DFT results

* TiSiC<sub>2</sub> in P6<sub>3</sub>mc, neutral missing Ti atom (VTi), cell size N<sub>atoms</sub> = 32: DFT (PBE) calculated maximum gap around the Fermi energy 0.244 eV, calculated HOMO-LUMO gap 0.000 eV
* Al<sub>4</sub>PAs<sub>3</sub> in Pmm2, ε<sub>biaxial</sub> = -2.4%, strain plane (001): DFT-LDA calculated maximum gap around the Fermi energy 0.975 eV, calculated HOMO-LUMO gap 0.975 eV
* InGaSc<sub>2</sub>N<sub>4</sub> in P3m1, Se on the N site (SeN) (next to 3 In and 1 Sc), 1/16 substitution: revTPSS calculated maximum gap around the Fermi energy 0.936 eV, calculated HOMO-LUMO gap 0.000 eV
* Cs<sub>2</sub>SiF<sub>6</sub> in Fm-3m: WC calculated maximum gap around the Fermi energy 7.299 eV, calculated HOMO-LUMO gap 7.299 eV
* SrSiN<sub>2</sub> in P2<sub>1</sub>/c, neutral missing N atom (VN) (3-fold site), cell size N<sub>atoms</sub> = 32: HSE06@PBE calculated maximum gap around the Fermi energy 2.461 eV, calculated HOMO-LUMO gap 0.903 eV, net spin magnetic moment per cell 1 Bohr magnetons, highest spin moment of any atom 0.056 Bohr magnetons [measured: undoped SrSiN2 (P21/c): optical gap 4.2 eV (roughly, at an unstated temperature)]
* MgZnSiO<sub>4</sub> in Imma: HSE06@PBE calculated maximum gap around the Fermi energy 4.777 eV, calculated HOMO-LUMO gap 4.777 eV
* SiO<sub>2</sub> in P1, Ge on the Si site (GeSi) (site 4 of 4), 1/8 substitution: HSE06@PBE calculated maximum gap around the Fermi energy 7.009 eV, calculated HOMO-LUMO gap 7.009 eV [measured: undoped SiO2 (quartz, P3121): band gap 9.0 eV (approximate)]
* TiPtSi in F-43m, Cu on the Pt site (CuPt), 1/8 substitution: DFT (PBE) (remark: doubtful: the moment doesn't fit the electron count, so bands are partly filled on this k-mesh) calculated maximum gap around the Fermi energy 0.886 eV, calculated HOMO-LUMO gap 0.000 eV
* In4Te2SeS in P3m1, Bi substituting for Se, 1 in 4: PBE+D4 calculated maximum gap around the Fermi energy 0.262 eV, calculated HOMO-LUMO gap 0.000 eV
* Sr<sub>2</sub>TiSnO<sub>6</sub> in I4/m, neutral missing Sr atom (VSr), cell size N<sub>atoms</sub> = 30: DFT (PBE) (remark: doubtful: the moment doesn't fit the electron count, so bands are partly filled on this k-mesh) calculated maximum gap around the Fermi energy 3.116 eV, calculated HOMO-LUMO gap 0.000 eV
* InB2N3 in P63/mcm: rSCAN calculated maximum gap around the Fermi energy 2.816 eV, calculated HOMO-LUMO gap 2.816 eV
* ferroelectric LiNbO<sub>3</sub> in R3c, Ta on the Nb site (TaNb), 1/8 substitution: DFT (PBE) calculated maximum gap around the Fermi energy 3.532 eV, calculated HOMO-LUMO gap 3.532 eV [measured: undoped LiNbO3 (R3c): optical gap 3.8 eV (single crystal, approximate, absorption edge at 330 nm)]